Simulation summary

At the vdW-DF3-opt2 level, La5Te4Br2 [#166] shows an E_f of -1.66 eV per atom. At the r2SCAN+U level, Ca4VO5 [#166] shows a maximum local magnetic moment of 2.25 Bohr magnetons and an energy by which FM order is favored over the best competing order of -81 meV per magnetic atom. At the r2SCAN+rVV10 level, K2Ta3Cl9 [#12] shows a V/N of 24.7 Å³ per atom. In the lab, it shows a volume of 25.31 Å³/atom (293 K, diffraction). At the r2SCAN+rVV10 level, NaClO4·H2O [#15] shows an E_f of -0.82 eV per atom. Measurements on NaClO4(H2O) (monoclinic, C2/c) find a formation enthalpy of -678 kJ/mol (298 K). At the r2SCAN+U level, WCl3 [#148] shows a V/N of 25.8 Å³ per atom. According to r²SCAN, Cu2GeO4 [#129] has a magnetic moment per atom of 0.00 Bohr magnetons per atom. At the HSE06 level, scheelite-type NaBiW2O8 [#82] shows a calculated VBM–CBM gap of 4.31 eV. Experiment gives NaBiW2O8 (alloy, I41/a) a band gap of 3.6 eV (10 K, optical transmission). At the r²SCAN level, cubic SrIrO3 shows an E_f of -1.70 eV per atom.